First-principles data

Experimentally, CsSmCdSe3 (Cmcm) has a = 4.3, b = 15.779, c = 11.201 Å (153 K, diffraction, on the paper's own axes). Within revPBE+D3, the cesium samarium cadmium selenide CsSmCdSe$_{3}$ (Cmcm) is found to have an a-axis length of 4.272 Å, a length of lattice vector b of 15.900 Å and a c of 11.157 Å.

In experiments on CsS2Sb (P21/c), a = 7.715, c = 7.059 Å (structure determination, on the paper's own axes). Within DFT-PBE, CsS$_{2}$Sb (P2$_{1}$/c) is found to have an a-axis length of 7.953 Å, a length of lattice vector b of 9.916 Å, a c of 7.217 Å and an angle β between lattice vectors a and c of 102.25 degrees.

In the lab, NaAlGe (P4/nmm) shows a = 4.163, c = 7.415 Å (anti-PbFCl type, single crystal, single-crystal XRD). NaAlGe (P4/nmm) was studied in LAK, where its a-axis length equals 4.155 Å and its c equals 7.353 Å.

When Th3N4 (R-3m) is measured, a = 3.875, c = 27.39 Å. Th$_{3}$N$_{4}$ (thorium(IV) nitride) (R$\bar{3}$m) was studied in LAK, where its a-axis length equals 3.891 Å and its c equals 28.036 Å.